K2Li2HfTe4 (C2/m) | PET-OMAD-S+D3(BJ) (machine-learned potential) | VRH shear modulus G 18.91 GPa | Young's modulus (Voigt–Reuss–Hill average) 47.09 GPa | Poisson's ratio (Hill) 0.245 | speed of sound (longitudinal, polycrystalline) 3.236 km/s | vt (polycrystal) 1.881 km/s | Debye temperature ΘD from the average sound velocity 207.2 K
CsZn2I5 (C2) | GAM | Debye temperature ΘD from the average sound velocity 84.58 K
C3MoTaTi (C2) | PET-OMat-S (machine-learned potential) | volume 10.6 Å^3/atom
chalcopyrite AgGaTe2 | PET-MAD-S 1.6 (machine-learned potential) | volume 30.8 Å^3/atom [measured: volume = 29.51 Å³/atom (diffraction)]
Fe3Ge2Tl (P6/mmm) | PET-OMat-S (machine-learned potential) (remark: not the ground state) | lowest optical phonon frequency at Γ (imaginary shown as negative) 60.61 cm-1
Au3Se4Ta (Imm2) | DFT (LDA) (remark: doubtful: it includes the strain energy of another functional's geometry) | formation energy 0.12 eV per atom
PuRu (Pm-3m), +2.4% uniaxial deformation along [110] | AM05 (remark: doubtful) | lowest optical phonon frequency at Γ (imaginary shown as negative) 120.3 cm-1
C2Cl16Si6 (P-1), at 4.5 GPa | HSE06+D3(BJ) | lowest optical phonon frequency at Γ (imaginary shown as negative) 40.95 cm-1
Ag4Sn (R-3m) | AM05 (remark: doubtful: it includes the strain energy of another functional's geometry) | formation energy 0.06 eV per atom
L12 Ni3Pt, +1% biaxial strain parallel to (111) | DFT-PBEsol | unit-cell parameter a 3.615 Å | crystallographic density Dx 13.04 g cm⁻³ | average nearest-neighbor distance 2.542 Å | distance from platinum to the closest atom in its first coordination shell 2.542 Å | first-shell Pt bond distance (max.) 2.570 Å | strain perpendicular to the (111) plane -0.662 % [measured: unstrained Ni3Pt (cP4, Pm-3m): a = 3.67 Å]
C2H5O3Re (P21/c), under an applied pressure of 4.5 GPa | r2SCAN+D3(BJ) | computed min. direct gap 3.676 eV
Ti4CoCu (P4/mmm), -1% biaxial strain in the (110) plane | DFT-PBEsol | average DOS within approximately ±0.2 eV of the Fermi level 0.651 states/eV per atom | spin polarization near the Fermi level -1.36 % | largest atomic spin magnetic moment 0.341 μB | energy relative to the unstrained structure 1.955 meV atom⁻¹ | half-trace of the in-plane stress tensor (compression negative) -2.131 GPa
Pd4W (R-3m) | PET-OMat-S (machine-learned potential) | volume 15.4 Å^3/atom
TiVN2 (R-3m) | DFT (r2SCAN) | unit-cell parameter a 2.956 Å | c lattice constant 14.40 Å | crystallographic density Dx 5.800 g cm⁻³ | average nearest-neighbor distance 2.083 Å
GeO8Pb5 (P-1), -2% biaxial strain parallel to (001) | rev-vdW-DF2 (remark: doubtful) | electron effective mass 1.39 m_0
C2HgN2 (I-42d), [110], [001] shear strain component = +4.5% | optB88-vdW | directionally averaged hole effective mass (harmonic mean) 2.157 m_0
C6H10Br2HgN2S4 (P-1), under an applied pressure of 6 GPa | r2SCAN+D3(BJ) | computed min. direct gap 2.895 eV
NiCu6Al7 (P2/m) | DFT (r2SCAN) | formation energy -0.27 eV per atom
RhTa (P21/m) | r2SCAN-L | average DOS within approximately ±0.2 eV of the Fermi level 0.657 states/eV per atom | average vF 4.702 10⁵ m/s
Ga4Al3As7 (R3), at 6 GPa | GFN1-xTB (tight binding) | volume 21.2 Å^3/atom
O7Sc2Ti2 (Fd-3m) | rigid-ion Morse (force field) (remark: without LO-TO splitting) | highest-frequency Γ mode without LO–TO splitting 897 cm-1
Cu2InO4Sc (R-3m) | DFT (r2SCAN) | VRH shear modulus G 44.35 GPa | Young's modulus (Voigt–Reuss–Hill average) 120.8 GPa | c11 206.1 GPa | c12 77.16 GPa | c13 108.2 GPa
Cl6GaRb2Tl (P4/mmm) | DFT (r2SCAN) | volume 30.5 Å^3/atom
Ge4SSn2Te5 (P3m1) | DFT (r2SCAN) | Debye temperature ΘD from the average sound velocity 206.9 K
C8H18N2Se4 (C2/m) | SevenNet-l3i5+D3(BJ) (machine-learned potential) (remark: doubtful: it relaxed to a cell whose proportions differ from the given one's by over 8%) | formation energy -0.09 eV per atom
Ta5Pd (P4/mmm) | PET-OMAD-S (machine-learned potential) | volume 17.2 Å^3/atom
Hf2O7Ti2 (C2/m), at the lattice parameters of Lu2Hf2O7 | LAK | net magnetization 0.18 Bohr magnetons per atom
MgTiRh4Zn2 (P4/mmm), P4/mmm order with 67% unlike pairs | hybrid DFT (HSE06) | average DOS within approximately ±0.4 eV of the Fermi level 0.296 states/eV per atom
S8SnTa2Ti (P2/m) | r2SCAN+D3(BJ) | crystallographic density Dx 5.267 g cm⁻³ | average nearest-neighbor distance 2.464 Å | unit-cell parameter a 6.162 Å | cell length b 3.449 Å | c lattice constant 11.64 Å | angle between the a and c axes of the conventional cell 90.58 degrees
S4Sc4Te3 (C2/m), at the lattice parameters of Y4Te3S4 | M06-HF (remark: doubtful: a control may not isolate what it is meant to, or may not be quite as described) | computed min. direct gap 6.233 eV
ordered Hf0.25Zr0.75CoPtIn (P-43m), up-up-down-down spin configuration | DFT (LDA) | average DOS within approximately ±0.4 eV of the Fermi level 0.772 states/eV per atom | largest atomic spin magnetic moment 0.805 μB
ZrTa6C7 (C2/m), +2% biaxial strain in the (001) plane | DFT-PBEsol | volume 11.5 Å^3/atom